First-principles data

In the lab, Ta (Im-3m) at ambient pressure shows a band gap of 0 eV (a metal, no gap). PBEsol+SOC gives Ta in Im-3m (at 8 GPa) a computed VBM–CBM gap of 0.0 eV.
GLLB-SC gives ordered W₀.₅Mo₀.₅Se₁.₇₅Te₀.₂₅ in P3m1 (biaxial ε∥ = -4.5%, (0001) plane) a computed direct gap Eg,dir of 1.122 eV.
DFT-PBEsol predicts that MnFe₃ in Pmm2 (biaxial ε∥ = +1.6%, (010) plane) has a longest Mn bond length in the first coordination shell of 2.498 angstrom and a (010) out-of-plane strain of -0.784 %.
In the lab, Bi (R-3m) shows a bulk modulus of 31.5 GPa (298 K, isothermal). optB88-vdW predicts that simple cubic Bi in Pm-3m has a compression modulus of 47 GPa.